Computed values

PBE0@PBE predicts that the orthorhombic SnPtS<sub>4</sub>(1 1 0) surface [Imma] (7.6 Å thick) has a theoretical E<sub>g</sub> of 2.0 eV.
Experimentally, Cs2Se3 (Cmc21) has a volume of 37.86 Å³/atom (diffraction). DFT (LDA) gives orthorhombic Cs<sub>2</sub>Se<sub>3</sub> [Cmc2<sub>1</sub>] an atomic volume of 33 Å3/atom.
DFT-PBE predicts that monoclinic VP<sub>2</sub>O<sub>7</sub> [P2<sub>1</sub>] has a largest local magnetic moment (spin contribution) of 0.792 Bohr magnetons.
As measured, Al0.5In0.5N (alloy, wurtzite, P63mc) has an optical gap of 2.56 eV (film, sputtered on sapphire, degenerate n-type 10^20-10^21 cm-3, Burstein-Moss shifted). DFT-HSE06 predicts that rhombohedral AlInN<sub>2</sub> [R3m] has a theoretical widest band gap in the vicinity of the Fermi level of 1.948 eV and a theoretical E<sub>LUMO</sub> − E<sub>HOMO</sub> of 1.948 eV.
DFT-r2SCAN gives In incorporated on the Sn sublattice (In<sub>Sn</sub>) in cubic SnGe [F-43m] (1/16 substitution) (remark: doubtful) an electronic density of states near the Fermi level (within about 0.4 eV) of 0.118 states/eV per atom.
PBE+D3(BJ) predicts that an isolated sheet of trigonal VSSe [P3m1] (1-layer slab) (remark: doubtful) has an electronic density of states near the Fermi level (within about 0.2 eV) of 0.887 states/eV per atom.
PBE+D3(BJ) predicts that an isolated sheet of monoclinic Ga<sub>3</sub>Te<sub>2</sub>Se [Cm] (1-layer slab) (remark: doubtful) has an ionisation energy of 5.0 eV.
DFT-r2SCAN predicts that Al incorporated on the Ge sublattice (Al<sub>Ge</sub>) (4-fold site) in rhombohedral Ge<sub>5</sub>SiN<sub>8</sub> [R-3m] (1/10 substitution) has a unit cell dimension a of 5.754 Å, a c lattice constant of 14.14 Å, a mean dopant–neighbour distance over the 4 closest atoms of 1.895 Å and a relative change in mean atomic volume of 0.143 %.